Calculated properties

formula & symmetry & experiment & functional & result \\
\hline
O1 S3 Sc8 & R-3m, rhombohedral & - & r²SCAN & net spin moment 0.07 Bohr magnetons per atom \\
Al2 In2 Sr3 & C2/m, monoclinic & - & r²SCAN & DOS(EF) 0.41 per eV per atom \\
monoclinic bismuth manganese trioxide & C2/c, monoclinic & saturation moment per atom 0.72 μB (monoclinic distorted perovskite, ceramic, 5 K, magnetometry) & r2SCAN+U & net spin moment 0.80 Bohr magnetons per atom \\
Mg4Cu3Au & P4/mmm & - & r²SCAN & volume-normalized absorption cross section of a small nanosphere in water (400–700 nm) 11 μm²/μm³; volume-normalized absorption cross section of a small nanosphere in water (700–1350 nm) 2.4 μm²/μm³ \\
Al1 Sn3 Ti2 & Amm2, orthorhombic & - & r²SCAN & electric field gradient Vzz at Al -0.94 ×10²¹ V/m²; aluminum electric field gradient (EFG) asymmetry parameter 0.04; Al quadrupolar coupling constant CQ (absolute value) 3.33 MHz; highest-frequency Al NQR line 0.998 MHz \\
In1 Pd2 Zr2 & P4_2/mnm, tetragonal & - & r²SCAN & DOS(EF) 0.58 per eV per atom \\
LaY3Pd2 & Pmc21 & - & r²SCAN & Im ε_inter at ħω = 0.5 eV 79; Im ε_inter at ħω = 0.75 eV 39; Im ε_inter at ħω = 1 eV 22; Im ε_inter at ħω = 1.25 eV 23; Im ε_inter at ħω = 1.5 eV 22; Im ε_inter at ħω = 2 eV 16 \\
S1 Se1 Si1 & Cmmm, orthorhombic & - & r2SCAN+rVV10 & K/μ 1.87; compressional wave velocity 3.25 km s⁻¹; transverse sound velocity 1.81 km s⁻¹; average elastic wave velocity vm 2.02 km s⁻¹; Debye temperature 206 K; κ_min 0.45 W/mK \\
Rh5 W1 & Cmmm, orthorhombic & - & r²SCAN & elastic shear modulus 161 GPa; modulus of elasticity 407 GPa; Poisson's ratio (μ) 0.27; volumetric mass density 13.8 g/cm3; bulk modulus −V(∂P/∂V) 290 GPa; universal elastic anisotropy index 0.32 \\
Ni5O8 & R-3m & - & r2SCAN+U & minimum Ni–O interatomic distance 1.86 angstrom \\
Hg1 K2 Sn1 & Cmcm, orthorhombic & - & r²SCAN & average QTAIM charge of K 0.74 e; average QTAIM charge of Hg -0.60 e; average QTAIM charge of Sn -0.88 e \\
SrAu2ZnGa & I-4m2 & - & r²SCAN & elastic constant C11 90.1 GPa; elastic constant C12 58.9 GPa; elastic constant C13 69.7 GPa; elastic constant C33 94.5 GPa; elastic constant C44 25.6 GPa; elastic constant C66 11.5 GPa \\